Calculated properties

Ni₃S₂ [P2₁3] by r2SCAN → volume 13.7 Å³ per atom [observed: Ni3S2 (R32): volume = 13.60 Å³/atom (diffraction)]
MnNiRuGa [F4̄3m] by r²SCAN+rVV10 → density 9.35 g/cm³, energy above competing phases 26 meV/atom, cohesive energy 4.87 eV/atom, states at Fermi level 0.28 per eV per atom